CaO₄Cl₂ [#68], two-dimensional crystal, N = 2 layers
functional: LDA
electron band mass: 0.66 m₀

Fe₅CoPt₄ [#47]
functional: r²SCAN
min. optical phonon freq. at Γ (imag. as negative): 36.62 cm-1

ordered BaSn₀.₅Ge₀.₅O₃ [#4]
functional: SevenNet-0+D3(BJ) (machine-learned potential)
V/N: 18 Å³/atom

ordered Ba₂As₀.₅P₀.₅ [#123]
functional: GGA-PBEsol
remark: without LO-TO splitting
ω_max(Γ): 198 cm-1

ordered MoAs₁.₅P₀.₅ [#1]
functional: PET-OMat-S (machine-learned potential)
transverse sound velocity vt of the polycrystalline aggregate: 3.496 km s⁻¹
θD from the mean sound velocity: 452.1 K

TaMo₂ [#139], neutral tantalum vacancy defect, Ta-rich limit, 27-atom supercell
functional: optB88-vdW
remark: doubtful: it includes the strain energy of another functional's geometry
E_f: 4.3 eV

(110) ordered LaIn₀.₅Ga₀.₅ surface [#123], film 10.7 angstroms in thickness
functional: PBEsol+D3(BJ)
mean density of states in a window of roughly ±0.2 eV centred on EF: 0.955 states/eV per atom

La2AuCu [Pmn21], (110) surface, 7.9 Å film
functional: SevenNet-l3i5 (machine-learned potential)
surface formation energy: 0.5 J/m2

(110) Al₂Se₃ surface [#44], film 14.5 angstroms in thickness
functional: HSE03
computed smallest direct gap: 2.952 eV
measured: bulk Al2Se3 (defect wurtzite, P63mc): band gap 3.1 eV (300 K)

UNi₂P₂ [#139], palladium on the nickel site, site fraction 1/10
functional: AM05
mean density of states in a window of roughly ±0.4 eV centred on EF: 1.358 states/eV per atom
spin polarization P close to the Fermi level: 38.99 %
total spin magnetic moment of the cell: 7.48 μB
maximum local spin moment: 1.402 μB

ordered Cd₀.₅Hg₀.₅C₂N₂S₂ [#82], phosphorus on the sulfur site, 12.5% P doping
functional: DD-RSH-CAM
remark: doubtful
computed maximum gap around the Fermi energy: 3.226 eV
measured: undoped Cd0.5Hg0.5C2N2S2 (I-4): band gap 3.27 eV

Ca₂Fe₂Ge₂N [#12], carbon on the nitrogen site, site fraction 1/4
functional: r2SCAN+rVV10
remark: doubtful: it includes the strain energy of another functional's geometry
substitutional energy: 1.4 eV

TiCu₂Al [#10]
functional: r2SCAN+rVV10
mean density of states in a window of roughly ±0.4 eV centred on EF: 0.787 states/eV per atom

Rh2AgZn3 [P4/mmm]
functional: SevenNet-0 (machine-learned potential)
remark: without LO-TO splitting
ω_max(Γ): 190 cm-1

Ca₅N₂S₂ [#12]
functional: r2SCAN+D4
V/N: 20 Å³/atom

Sr2Nb2O7 [C2/m], (110) surface, 16.9 Å film
functional: rMS-RPBEl
EA: 1.7 eV

TiNbWAl [#216]
functional: PET-OMat-S (machine-learned potential)
V/N: 17 Å³/atom

V₅S₄ [#87], bromine on the sulfur site, site fraction 1/12
functional: r2SCAN-L
mean density of states in a window of roughly ±0.4 eV centred on EF: 0.681 states/eV per atom

TiNi₉Zn₂ [#123], neutral zinc vacancy defect, vs. pure elements, 48 atoms/cell
functional: r²SCAN
E_f: 2.4 eV

Cs2HgTe2 [Ibam]
functional: GGA-PBEsol
remark: doubtful
electron band mass: 0.24 m₀

MgMoN₂ [#194], iron on the molybdenum site, site fraction 1/8
functional: r2SCAN+rVV10
remark: doubtful: the moment doesn't fit the electron count, so bands are partly filled on this k-mesh
total spin magnetic moment of the cell: 2.12 μB
maximum local spin moment: 3.156 μB

(101) Ti₅GeSb₂ surface [#140], film 4.6 angstroms in thickness
functional: HSE
remark: doubtful: it includes the strain energy of another functional's geometry
surface formation energy: 1.5 J/m2

(112̄0) BeCdZnTe₃ surface [#156], film 8.5 angstroms in thickness
functional: HSE
ionization potential: 5.8 eV

(112̄0) Ti₂ZrMoC₄ surface [#160], film 6.2 angstroms in thickness
functional: r²SCAN
surface formation energy: 3.1 J/m2

(110) V₃Cr₅ surface [#123], film 4.0 angstroms in thickness
functional: GGA-PBEsol
surface formation energy: 3.4 J/m2

Ti₄CuAl₅ [#156]
functional: r²SCAN
mean density of states in a window of roughly ±0.4 eV centred on EF: 0.686 states/eV per atom

tetragonal NiRh₂O₄
functional: r²SCAN
maximum local spin moment: 1.492 μB

Y₄Ni₃Bi₈ [#115], neutral nickel vacancy defect (site 3 of 3), vs. pure elements, 30 atoms/cell
functional: r2SCAN+rVV10
E_f: 0.4 eV

HfNb6Mo2, (001) film, about 9 Å thick (on the ordered crystal's own axes), with Ta for the outermost Nb
functional: PBEsol+SOC
mean density of states in a window of roughly ±0.2 eV centred on EF: 1.013 states/eV per atom

La₂Pd₆B [#164]
functional: SevenNet-0 (machine-learned potential)
G_VRH: 22.09 GPa
modulus of elasticity (Hill average): 61.81 GPa
elastic stiffness constant C11: 128.8 GPa
elastic stiffness constant C12: 82.06 GPa
elastic stiffness constant C13: 85.78 GPa
elastic stiffness constant C33: 158.4 GPa

Lu2CCl2 [R-3m], sheet, 2 layers
functional: r²SCAN
computed energy band gap: 1.3 eV

CaLa2O4 [Fd-3m], neutral La vacancy, 28-atom cell
functional: HSE
computed maximum gap around the Fermi energy: 2.722 eV
computed highest occupied to lowest unoccupied eigenvalue gap: 0.360 eV
total spin magnetic moment of the cell: 3 μB
maximum local spin moment: 0.525 μB